At the DFT-PBEsol level, tetragonal Ag2CaS4 [I4_1/a] shows an E_f of -0.53 eV per atom.
At the DFT-PBEsol level, trigonal Ag4Bi2CsLi [P3m1] shows an average volume per atom of 27.4 Å³ per atom.
At the DFT-HSE06 level, hexagonal AlNiZn2 [P6_3/mmc] shows a DOS within ~0.2 eV of EF of 0.196 states/eV per atom.
At the DFT-r2SCAN level, orthorhombic CSSc4Se [Imma] shows a DOS within ~0.4 eV of EF of 0.545 states/eV per atom.
According to AM05, rock-salt BaO [Fm-3m] has a Voigt–Reuss–Hill shear modulus of 40.89 GPa, an E_Hill of 103.7 GPa, an elastic tensor component C11 of 135.5 GPa, an elastic tensor component C12 of 44.27 GPa and an elastic tensor component C44 of 38.01 GPa. When it is measured, the shear modulus is 36.7 GPa (rock salt, 280 K, adiabatic, Hill average of single-crystal constants, ultrasonic pulse), the C11 is 125.7 GPa (single crystal, 293 K, ultrasonic), the C12 is 48.1 GPa (single crystal, 293 K, ultrasonic) and the C44 is 35.5 GPa (single crystal, 293 K, ultrasonic).
At the DFT-HSE06 level, Ca2IrO4 [I4/mmm] (remark: doubtful: the cell isn't fully relaxed; without LO-TO splitting) shows a highest optical phonon frequency at Γ of 788 cm-1.
At the DFT-PBEsol level, monoclinic InYZn [C2/m] shows an E_f of -0.48 eV per atom.
According to DFT-r2SCAN, tetragonal GaZn2Zr [I4/mmm] has a crystallographic density Dx of 7.165 g/cm^3, an average nearest-neighbor distance ⟨dNN⟩ of 2.811 Å, an a-axis length of 3.976 Å, a unit-cell edge length c of 8.556 Å and an average distance from the Zn site to its 12 nearest neighbors of 2.884 Å.
According to DFT-HSE06, cubic SnTi3 [Pm-3m] (+1.6% biaxial strain in the (001) plane, other dimensions held) (remark: doubtful: the average over energy may be far from the value at the Fermi level itself, and can even change the other way) has a DOS within ~0.2 eV of EF of 0.853 states/eV per atom.
At the rVV10 level, monoclinic C4H6S4 [P2_1/c] shows an average volume per atom of 12.6 Å³ per atom. Experimentally, C4H6S4 (P21/c) has a volume of 13.47 Å³/atom (293 K, diffraction).
According to DFT-r2SCAN, tetragonal Al2FeRh [P4/mmm] has a longitudinal wave speed cL in a polycrystal of 6.898 km s⁻¹, a transverse sound velocity vt of the polycrystalline aggregate of 3.846 km s⁻¹ and a θD from elastic constants of 551.8 K.
At the HSEsol level, phi-AgIn2 [I4/mcm] (+1% uniaxial strain along [110]) (remark: doubtful: the k-mesh, or the interpolation on it, may be too coarse) shows an E_strain of 0.017 meV/atom and a uniaxial stress (tension positive) of -0.115 GPa.